- Ga4SrSe7 (Pmn21, #31): HSE HSE06 Fermi surface complexity factor for electrons 0.9, smallest principal electron effective mass (HSE06) 0.19 m_0, largest principal electron effective mass (HSE06) 0.38 m_0, HSE06 minimum direct CB1–CB2 splitting near the CBM 0.03 eV, assured electron complexity factor (HSE06) 0.9, assured conduction-band density of states effective mass at the HSE06 level 0.25 m_0
- ZnMg2O3 (P-3m1, #164): r²SCAN lattice thermal conductivity along the a axis at 300 K from the Boltzmann transport equation with r2SCAN 14.30 W/(m·K), κ_L along b at 300 K (r2SCAN, phonon BTE) 14.30 W/(m·K), κ_L along c at 300 K (r2SCAN-BTE) 9.01 W/(m·K), MFP below which phonons contribute 50% of κ_lat at 300 K (r²SCAN, BTE) 13.0 nm, average LTC at 300 K excluding isotope scattering, from r2SCAN Boltzmann transport calculations 13.00 W/(m·K), four-phonon scattering fraction for heat-carrying modes at 300 K from the Boltzmann transport equation with r2SCAN 9.2 %
- Rh2Mg6Li (P42/mnm, #136): r²SCAN net magnetization 0.0 Bohr magnetons per atom
- Pd3BaSb (Imma, #74): r²SCAN formation enthalpy -0.7 eV per atom
- Cr4Mn3CeO12 (Im-3, #204): r²SCAN+U net magnetization 1.1 Bohr magnetons per atom
- Ba2GeTe2Se2 (P21/m), (010) surface: r²SCAN+rVV10 E_surf 0.3 J m-2
- InPd8Te2 (C2/m, #12): r²SCAN bulk resistivity at room temperature 21 micro-ohm cm
- ZnHg2Se3(1 0 1) surface (Cc, #9): r²SCAN+rVV10 E_surf 0.4 J m-2
- MoO3 (Pbcn, #60): HSE formation enthalpy -1.9 eV per atom; vs observed: MoO3 (Pnma): formation enthalpy -745.3 kJ/mol (298 K, Kubaschewski thermochemical tables)
- CdSnGeAsP (P1): r²SCAN+rVV10 atomic volume 24 Å^3/atom
- YP5O14 (Pnma, #62): HSE theoretical band gap E_g 7.7 eV
- Nb3Te4S2 (C2/m, #12): r²SCAN+rVV10, at 300 K with vibrations equilibrium volume at 300 K (r2SCAN + phonons) 25.19 Å^3/atom
- BiLa3Te2 (Cmmm, #65): r²SCAN bulk modulus B 56 GPa
- thiospinel Zr2CuS4: r²SCAN atomic volume 20 Å^3/atom
- Ag3K3P2 (R-3m, #166): full matrix elements in PBEsol, on HSE06's bands μ_p (full-matrix-element calculation) 28 cm²/(V s)
- Al2InN3 (Cmc21, #36), gap: HSE06, wavelength: 589, thickness: 500: r²SCAN with independent particles and HSE06's gap, at 589 nm refractive index n at 589 nm (below the direct band gap) 2.24, refractive-index anisotropy Δn at 589 nm (when below the direct energy gap) 0.034